First-principles data

Formula, Space group, System, Theory, Mean atomic volume [Å^3/atom], experiment
NbPtSe4, P2/m, at 6 GPa, PBE+D3(BJ), 19.3, -
Al2LuO6Y, Fm-3m, under 8 GPa pressure, rev-vdW-DF2, 9.6, -
ordered Sn0.5Si0.5O2, C2/m, -, SevenNet-0 (machine-learned potential), 20.0, -
GeTa, F-43m, -, TPSS, 24.8, -
ordered In0.5Ga0.5N, Cm, -, GFN1-xTB (tight binding), 14.9, -
IrNa4O6Ru, C2, -, MACE-MPA-0+D3(BJ) (machine-learned potential), 11.4, -
ordered Ga0.5Al0.5As, Cm, -, DFT-PBEsol, 23.0, -
AgLu2Tl, Fm-3m, under 4.5 GPa pressure, DFT (r2SCAN), 22.6, -
ScAlN2, R-3m, -, SevenNet-0 (machine-learned potential), 10.0, -
Ag2K2SeTe, P4mm, "ε_[001] = +1.6%, uniaxial", DFT-PBE, 29.6, -
GeO12Si4Sn, C2, -, rigid-ion Morse (force field), 14.1, -
wurtzite lithium fluoride, P6_3mc, -, WC, 10.5, LiF (Fm-3m): volume = 8.17 Å³/atom (diffraction)
Pd5SiSn, R3m, -, PET-MAD-S 1.6 (machine-learned potential), 16.6, -
Ag6InSn, Pmm2, biaxially strained by +0.5% in the (100) plane, DFT (r2SCAN), 19.3, -
27R-silicon carbide, R3m, -, DFT (r2SCAN), 10.3, "volume = 10.34 Å³/atom (27-layer polytype, diffraction)"
Nb3Se7TeW, P3m1, -, GFN1-xTB (tight binding), 17.7, -